{"compound": "Pb1 Se1 Sn1 Te1 (11-20)", "space_group": "No. 160", "system": "8.7 Å thick film", "method": "DFT (PBEsol)", "mean nearest-neighbour distance [Å]": 2.838, "slab thickness between the outermost nuclei [Å]": 6.748, "shortest interatomic distance d_min [Å]": 2.752}
{"compound": "γ′-Ni3Al", "space_group": "Pm-3m", "system": "(111) surface, 4.1 Å film", "method": "DFT (r2SCAN)", "remark": "doubtful", "E_vac − EF [eV]": 4.87}
{"compound": "Bi2 Mg1 Ti1 Zr2 (1 0 0)", "space_group": "No. 71", "system": "8.3 Å thick film", "method": "DFT (LDA)", "theoretical VBM–CBM gap [eV]": 0.00}
{"compound": "AlB2-type MgB2 (11-20)", "space_group": "No. 191", "system": "7.7 Å thick film", "method": "DFT (PBE)", "mean nearest-neighbour distance [Å]": 1.929, "slab thickness between the outermost nuclei [Å]": 6.413, "shortest interatomic distance d_min [Å]": 1.582}
{"compound": "Cd1 O3 S1 Zn3", "space_group": "No. 6", "method": "SevenNet-l3i5 (machine-learned potential)", "V/N [Å^3/atom]": 15.5}
{"compound": "Ge3 Si7", "space_group": "No. 160", "system": "arsenic atom occupying a germanium lattice site (AsGe) (site 2 of 3), on 1 of 9 sublattice sites", "method": "DFT (PBE)", "substitutional energy [eV]": 0.53}
{"compound": "Pb2 Se1 Te1 (11-20)", "space_group": "No. 166", "system": "9.0 Å thick film", "method": "DFT (PBE)", "E_vac − E_VBM [eV]": 4.80}
{"compound": "Fe1 K1 Se2 (0 0 1)", "space_group": "No. 15", "system": "5.2 Å thick film", "method": "DFT (PBE)", "remark": "not the ground state", "surface formation energy [J m-2]": 0.38}
{"compound": "Ge1 Si1 (1 1 0)", "space_group": "No. 44", "system": "H-capped slab of thickness 10.3 Å", "method": "DFT (r2SCAN)", "E_vac − E_VBM [eV]": 4.58}
{"compound": "Cd1 Mg1 S2", "space_group": "No. 160", "system": "bismuth atom occupying a sulfur lattice site (BiS) (next to 3 Cd and 1 Mg), on 1 of 14 sublattice sites", "method": "DFT (r2SCAN)", "theoretical widest band gap in the vicinity of the Fermi level [eV]": 1.119, "theoretical HOMO-LUMO gap [eV]": 0.000}
{"compound": "wurtzite AlAs", "space_group": "P63mc", "system": "Si substituting for Al, 1 in 24", "method": "DFT (PBE)", "theoretical widest band gap in the vicinity of the Fermi level [eV]": 1.398, "theoretical HOMO-LUMO gap [eV]": 0.000, "measured": "undoped AlAs (F-43m): band gap 2.16 eV"}
{"compound": "As1 C1 Mn1 Na3 O7", "space_group": "No. 11", "method": "DFT (PBEsol)", "effective mass of electrons [m_0]": 0.52}
{"compound": "Hf1 O4 Si1", "space_group": "No. 119", "system": "neutral oxygen-site vacancy (VO), 24-atom supercell, +1% in-plane biaxial strain, (001)-oriented in the ordered crystal's frame", "method": "PBE0@PBE", "theoretical widest band gap in the vicinity of the Fermi level [eV]": 5.334, "theoretical HOMO-LUMO gap [eV]": 5.334, "measured": "undoped Hf1 O4 Si1 (amorphous): band gap 6.0 eV"}
{"compound": "Al1 Ga1 O3", "space_group": "No. 1", "system": "neutral oxygen-site vacancy (VO) (site 4 of 6), vs. pure elements, 30 atoms/cell", "method": "SevenNet-l3i5 (machine-learned potential)", "formation enthalpy [eV]": 6.69}
{"compound": "Au1 K1 S1 (1 0 0)", "space_group": "No. 63", "system": "6.3 Å thick film", "method": "DFT (r2SCAN)", "E_vac − E_VBM [eV]": 4.72}
{"compound": "Hg1 Te2 Zn1", "space_group": "No. 156", "system": "gallium atom occupying a zinc lattice site (GaZn), Ga doping level: 11.1%", "method": "DFT (PBE)", "remark": "doubtful", "M_tot per cell [Bohr magnetons]": 0.244, "largest atomic spin magnetic moment [Bohr magnetons]": 0.049}